Computed values

compound  symmetry  system  observed  theory  remark  result
Sr₂Cu  No. 12  -  -  r²SCAN+D3(BJ)-ATM  -  DOS near EF (about ±0.2 eV) 0.746 states/eV per atom
BaScAgS₂Se  No. 63  -  -  r2SCAN meta-GGA  -  ΔEf -1.71 eV per atom
ordered Hf₀.₂₅Ti₀.₇₅Se₂  No. 164  -  -  LAK  doubtful: it includes the strain energy of another functional's geometry  ΔEf -1.24 eV per atom
PdCu₄In  No. 216  gallium at the indium position, 1 out of 4  -  HSE06 hybrid DFT  -  substitutional energy 0.43 eV
manganese aluminum  No. 141  (101) facet, d_slab = 13.2 Å  -  MS1  -  work function Φ 3.98 eV
WZ indium arsenide  -  hafnium at the indium position, 1 out of 18  InAs (wurtzite, P63mc): band gap 0.44 eV (nanostructure, 300 K, polarized photocurrent spectroscopy)  HSE06 hybrid DFT  -  calculated largest gap near EF 0.648 eV; calculated E_LUMO − E_HOMO 0.000 eV
Ti₁₅In₆Bi₂As  No. 69  -  -  HSE06 hybrid DFT  -  DOS near EF (about ±0.4 eV) 0.523 states/eV per atom
BeCu₂SiSe₄  No. 38  -  -  optPBE-vdW  -  calculated bandgap energy 0.00 eV
Cr2B  I4/mcm  -  -  AM05  -  DOS near EF (about ±0.4 eV) 0.842 states/eV per atom
Rb2KCu3As2  R-3m  neutral Rb interstitial, 32-atom cell, from the pure elements  -  PET-MAD-S 1.6 (machine-learned potential)  -  energy of formation 1.08 eV
CaY2Se4  Imma  Bi substituting for Se (4-fold site), 1 in 32  -  optPBE-vdW  -  total spin magnetic moment of the cell 1.001 Bohr magnetons; largest local spin magnetic moment μ_spin 0.307 Bohr magnetons
ordered Hf₀.₅Zr₀.₅Ag  No. 99  (110) facet, d_slab = 4.8 Å  -  WC  -  calculated bandgap energy 0.00 eV
La₈Ru₃Pt₂  No. 2  neutral ruthenium vacancy defect (6-fold site), relative to the pure elements, supercell of 26 atoms  -  r2SCAN meta-GGA  -  energy of formation 0.58 eV
Li2AuGe  F-43m  neutral Au-on-Li antisite (next to 4 Ge and 4 Li), 32-atom cell  -  r2SCAN meta-GGA  -  DOS near EF (about ±0.4 eV) 0.225 states/eV per atom
Pd₂Au  No. 139  -  -  rev-vdW-DF2  -  DOS near EF (about ±0.4 eV) 1.264 states/eV per atom
ScBi₂InO₆  No. 146  cadmium at the bismuth position (site 2 of 2), 1 out of 8  -  DFT-LDA  doubtful: it includes the strain energy of another functional's geometry  substitutional energy 1.32 eV